Computed values

* Y-Pd-Fe-Sn compound Y3Pd4FeSn5 (C2/m, monoclinic): PBE magnetic moment 0.17 μB per atom
* chromium silver copper oxide (Cr3Ag4CuO8) (P2, monoclinic): PBE+U magnetic moment 0.10 μB per atom
* Fe2CoSi (P4/mmm): revPBE magnetic moment 1.26 μB per atom [experiment: Fe2CoSi (F-43m): saturation moment per atom = 1.22 μB (polycrystal, 5 K, SQUID magnetometry at 5 T)]
* barium strontium manganese oxide (Ba3Sr2Mn5O14) (P-3m1, trigonal): r2SCAN magnetic moment 0.71 μB per atom
* anatase VO2, on the lattice of TiO2: LDA magnetic moment 0.33 μB per atom
* magnesium copper oxide (MgCu2O3) (Imm2, orthorhombic): PBE magnetic moment 0.29 μB per atom
* TaMnB2 (Amm2), -0.75% biaxial strain in the (010) plane: vdW-DF-C09 magnetic moment 0.39 μB per atom
* Mn2Ir3Au3 (P-4m2): r2SCAN magnetic moment 1.02 μB per atom
* HCrO2 (Pmn21, orthorhombic): LDA (remark: not the ground state) magnetic moment 0.75 μB per atom
* PtNi (R-3m): PBE magnetic moment 0.51 μB per atom [experiment: Ni0.5Pt0.5 (alloy, Fm-3m): saturation moment per atom = 0.22 μB (average moment per atom)]
* strontium ruthenium oxide (SrRuO3) (Pm-3m, cubic), on the lattice of SrFeO3: PBE magnetic moment 0.22 μB per atom [experiment: unstrained SrRuO3 (orthorhombic perovskite, Pnma): saturation moment per atom = 0.32 μB (single crystal, magnetization)]
* vanadium chromium nitride (V2CrN3) (Immm, orthorhombic): LDA magnetic moment 0.18 μB per atom
* Fe-Co compound FeCo (P-6m2, hexagonal), on the lattice of FePd: rVV10 magnetic moment 2.19 μB per atom [experiment: unstrained FeCo (CuZn type, Pm-3m): saturation moment per atom = 2.35 μB (0 K, ordered state)]
* Ti-Mo-Co compound TiMoCo4 (P-6m2, hexagonal), +1.2% shear strain between [0001] and [1-100]: PBE magnetic moment 0.43 μB per atom
* chromium tantalum oxide (CrTaO4) (I41md, tetragonal): r2SCAN magnetic moment 0.50 μB per atom
* LaGdB8C4 (I4/mmm, tetragonal): LDA magnetic moment 0.48 μB per atom